First-principles data

Calculations on trigonal ScGaAl2N4 (P3m1) (under uniaxial strain of +0.5% in the [0001] direction) with PBEsol yield a minimum optical phonon frequency ω_min at the Γ point (imaginary modes negative) of 111.0 cm⁻¹, an average κ_L at 300 K of 68.69 W/(m K), a lattice thermal conductivity perpendicular to the c axis at 300 K of 87.51 W/(m K), a c-axis component of the lattice thermal conductivity tensor at 300 K of 31.07 W/(m K) and a mean κ_lat of the monoisotopic crystal at T = 300 K of 70.19 W/(m K).

With LDA, we obtain for YSi2 (P6/mmm) a computed electronic band gap of 0.00 eV. Experiment gives YSi2 (phase not stated) a band gap of 0 eV (metallic, no gap).

With PBEsol, we obtain for tetragonal CaCuMgSi2 (I-4m2) (constrained to the CaAgMgSi2 lattice) a density of states N(E) averaged over approximately E_F ± 0.2 eV of 0.209 states/eV per atom.

Calculations on cubic Li12Bi3Sb (Pm-3m) with PBEsol yield a hole conductivity effective mass (directional harmonic mean) of 0.229 m₀, a G_Hill of 24.50 GPa, an E_VRH of 58.20 GPa, a highest phonon frequency at q = 0 for the cell used in the calculation of 379.1 cm⁻¹, a ΔE_mix vs. Fm-3m Li3Sb and Fm-3m Li3Bi of 1.082 meV atom⁻¹ and a ν_H of 0.188.

With PBEsol, we obtain for shandite-type Ni3In2Se2 (remark: without LO-TO splitting) a top zone-centre optical mode of 338 cm⁻¹.

With HISS, we obtain for orthorhombic YAuAgAl (Imm2) a computed electronic band gap of 0.00 eV.

With r²SCAN, we obtain for trigonal Y2HfP3 (P-3m1) a phonon-limited in-plane resistivity ρ_ab at 300 K of 18.97 μΩ·cm, a c-axis ρ_e-ph at 300 K of 33.45 μΩ·cm, a dimensionless electron–phonon coupling λ_el-ph of 0.260 and an electron MFP at 300 K of 10.66 nm.

With PBEsol, we obtain for rhombohedral Ba3Lu4O9 (R32) (biaxially strained by +2% in the (0001) plane, cell otherwise fixed) a minimum optical phonon frequency ω_min at the Γ point (imaginary modes negative) of 12.71 cm⁻¹, a mean high-frequency relative permittivity of 4.369, a direction-averaged n(0) of 2.090 and an optical birefringence (extraordinary minus ordinary) of 0.036.

With PET-OMAD-S (machine-learned potential), we obtain for orthorhombic HfZr2Pt3Ga3 (Amm2) a minimum optical phonon frequency ω_min at the Γ point (imaginary modes negative) of 90.29 cm⁻¹.

With r2SCAN+rVV10, we obtain for monoclinic PbCdBr2I2 (C2/m) (under +1.12% shear between [010] and [001]) a computed E_g^dir of 3.229 eV.

Calculations on rhombohedral Zr2Cu3Ga (R-3m) with r²SCAN (remark: doubtful) yield a maximum atom-resolved spin moment of 0.854 μ_B.

Calculations on monoclinic scandium(III) selenide (C2/c) with GW (G0W0 from PBEsol) yield a computed E_g^dir of 1.903 eV. Experimentally, Sc2Se3 (Fddd) has a band gap of 2.13 eV.

With PET-MAD-S 1.6 (machine-learned potential), we obtain for hexagonal ScCuSi (P63/mmc) (biaxially strained by +1.6% in the (0001) plane, cell otherwise fixed) a minimum optical phonon frequency ω_min at the Γ point (imaginary modes negative) of -118.9 cm⁻¹.

With r²SCAN, we obtain for trigonal Sc3N2 (P-3m1) a c-axis resistivity–mean free path product of 88.54 10⁻¹⁶ Ω m².

Calculations on rhombohedral Ba2CaZn3O3S3 (R3) with r2SCAN+D3(BJ)-ATM yield an electron effective mass of 0.27 m₀.

Calculations on wurtzite GaN (P63mc) (+1% biaxial strain in the (10-10) plane) with HSE06 yield a minimum optical phonon frequency ω_min at the Γ point (imaginary modes negative) of 145.7 cm⁻¹.

Calculations on triclinic CuHg2InTeS3 (P1) with r²SCAN yield a ρ of 6.509 g/cm3, an average nearest-neighbor distance of 2.427 angstrom, a lattice constant a of 5.915 angstrom, a unit-cell edge length b of 5.935 angstrom, a unit-cell parameter c of 7.133 angstrom and a mean bond length between the In site and its 4 nearest neighbours of 2.576 angstrom.

Calculations on hexagonal TiAg2 (P6/mmm) with optB88-vdW yield an average volume per atom of 17.3 Å^3/atom.

With PBEsol, we obtain for arsenopyrite-type iridium pernitride (under uniaxial strain of +1.2% in the [010] direction) a minimum optical phonon frequency ω_min at the Γ point (imaginary modes negative) of 174.9 cm⁻¹.

With HSEsol+SOC, we obtain for tetragonal BaAuInGe2 (I4mm) (constrained to the BaAuAlGe2 lattice) a density of states N(E) averaged over approximately E_F ± 0.2 eV of 0.256 states/eV per atom.

With MACE-MPA-0 (machine-learned potential), we obtain for VAu4 (I4/mmm) (-3% biaxial strain in the (001) plane) a minimum optical phonon frequency ω_min at the Γ point (imaginary modes negative) of 34.22 cm⁻¹.

With LDA, we obtain for orthorhombic Y2RhCdAl4 (Amm2) (remark: doubtful: it includes the strain energy of another functional's geometry) a formation energy from the elements of -0.60 eV per atom.

With r2SCAN+rVV10, we obtain for tetragonal BaZrN2 (I-42d) a computed E_g^dir of 2.644 eV. In experiments on BaZrN2 (P4/nmm), the smallest direct gap is 1.99 eV (298 K, diffuse reflectance).

Calculations on monoclinic Ga5P3As2 (C2) with GFN1-xTB (tight binding) yield an average volume per atom of 23.0 Å^3/atom.